Calculated properties

- ordered SnS$_{1.75}$Se$_{0.25}$ (Cm), +2% uniaxial strain along [001]: PET-OMat-S+D3(BJ) (machine-learned potential) energy relative to the unstrained cell 2.884 meV/atom, uniaxial stress, positive in tension 2.014 GPa
- YH$_2$F (P4/mmm): GGA-PBEsol lattice constant a 4.239 Å, lattice constant c 4.299 Å, density 2.363 g/cm³, mean distance to the nearest neighbour 2.127 Å, shortest distance from H to its first shell of neighbours 2.119 Å, longest distance from H to its first shell of neighbours 2.119 Å
- ZrO$_2$ (P4$_2$/nmc): LDA (remark: doubtful) hole mass (harmonic mean over directions) 1.477 m_e
- fcc Co: WC magnetic moment 1.54 μB/atom [observed: saturation moment per atom 1.7 μB (close-packed cubic)]
- CaMg2Bi2 (P-3m1), +1% biaxial strain in the (0001) plane: GGA-PBE electron effective mass 0.04 m_e
- 4H-SiC (P63mc): GW (G0W0@PBE) calculated band gap 3.07 eV [observed: band gap 3.26 eV (4H polytype)]
- VHfO$_4$ (Pmn2$_1$): PET-OMat-S (machine-learned potential) bulk modulus 150 GPa
- ScLuO3 (P21/m): r²SCAN volume 12.0 Å³/atom
- MoSnSe4 (Imma): MS2 (remark: doubtful: it includes the strain energy of another functional's geometry) formation energy -0.33 eV/atom
- beta-PbF$_2$, -3% biaxial strain in the (111) plane: GGA-PBEsol energy relative to the unstrained cell 9.926 meV/atom, mean in-plane stress, positive in tension -3.134 GPa
- HfS$_2$ (Pca2$_1$): HSE calculated band gap 2.02 eV [observed: HfS2 (1T layered, P-3m1): band gap 2.0 eV]
- In$_2$AgKTe$_4$ (I$\bar{4}$): LDA electron effective mass 0.07 m_e
- GaIn$_2$PAs$_2$ (Cm), -1% biaxial strain in the (001) plane: SevenNet-l3i5 (machine-learned potential) volume 26.2 Å³/atom
- ordered Sn$_{0.75}$Ge$_{0.25}$O$_2$ (Pmmm): HSE06@PBE calculated smallest direct gap 2.608 eV
- MgZn5Se6 (P3m1), +1.6% biaxial strain in the (10-10) plane, other dimensions held: CHGNet 0.3.0 (machine-learned potential) energy relative to the unstrained cell 3.628 meV/atom, mean in-plane stress, positive in tension 1.607 GPa
- Mo (Im-3m): GGA-PBE density of states within about 0.2 eV of the Fermi level 0.633 states/eV per atom, mean Fermi velocity 7.716 10⁵ m/s, Drude plasma energy (mean over directions) 8.536 eV, resistivity times mean free path, ρλ (mean over directions) 6.038 10⁻¹⁶ Ω m² [observed: plasma energy 5.78 eV (from infrared Drude fit, optical); Mo (Im-3m): product of resistivity and mean free path 6.2 10⁻¹⁶ Ω m² (film, 295 K, by Fuchs' model, Fuchs-Sondheimer fit of resistivity against thickness)]
- In$_4$NP$_2$Sb (P$\bar{4}$m2), +2.25% shear strain between [001] and [100]: GGA-PBEsol calculated band gap 0.00 eV
- Al$_2$YSc$_2$N$_5$ (C2/m): mBJ calculated smallest direct gap 2.430 eV
- CdZnSeTe (Pm), +1% biaxial strain in the (001) plane: GGA-PBE lattice constant a 7.202 Å, lattice constant b 4.403 Å, lattice constant c 7.541 Å, density 5.338 g/cm³, mean distance to the nearest neighbour 2.606 Å, shortest distance from Se to its first shell of neighbours 2.489 Å
- GeSb$_2$Se$_4$, 2D slab: LDA (remark: doubtful) electron affinity 4.79 eV
- WO$_3$ (Pm$\bar{3}$m), -0.8% biaxial strain in the (110) plane: LDA energy relative to the unstrained cell 2.738 meV/atom, mean in-plane stress, positive in tension -3.924 GPa
- Ir$_2$PdRuSi$_8$ (P2/m), at 2.5 GPa: GGA-PBE calculated band gap 0.00 eV
- Pt$_2$ThSi$_2$ (I4/mmm), on the lattice of ThNi2Si2: GGA-PBEsol lowest optical phonon at the zone centre (negative if imaginary) 78.13 cm⁻¹
- IrRu$_5$ (P$\bar{6}$m2): SevenNet-0 (machine-learned potential) formation energy 0.03 eV/atom
- CuLaOS (P4/nmm), -3% uniaxial strain along [110]: GGA-PBEsol mean transverse strain 1.054 %
- Co$_3$Mg$_2$O$_5$ (I$\bar{4}$m2), at 12 GPa: PET-OMat-S (machine-learned potential) volume 11.2 Å³/atom
- monoclinic NbAlO$_4$ (C2/m), +3.6% shear strain between [001] and [010]: GGA-PBEsol (remark: doubtful) hole mass (harmonic mean over directions) 2.818 m_e
- anti-CdCl2-type Cs$_2$O, -3.6% biaxial strain in the (0001) plane: MS2 calculated smallest direct gap 1.643 eV [observed: unstrained Cs2O (R-3m): smallest direct gap 2.2 eV (powder, 4.2 K, optical absorption)]
- MoHfN$_2$ (P$\bar{6}$m2), +1.5% biaxial strain in the (0001) plane: PET-OMAD-S (machine-learned potential) energy relative to the unstrained cell 6.371 meV/atom, mean in-plane stress, positive in tension 6.494 GPa
- WIrO6 (P4/mmm), -1.2% uniaxial strain along [001]: GGA-PBEsol density of states within about 0.2 eV of the Fermi level 0.381 states/eV per atom, energy relative to the unstrained cell 3.903 meV/atom, uniaxial stress, positive in tension -7.621 GPa
- SrB$_6$ (Pm$\bar{3}$m), -2.4% uniaxial strain along [110]: PET-OMAD-S (machine-learned potential) volume 10.3 Å³/atom
- TaNbO5 (Cm): LDA (remark: doubtful: it includes the strain energy of another functional's geometry) formation energy -3.09 eV/atom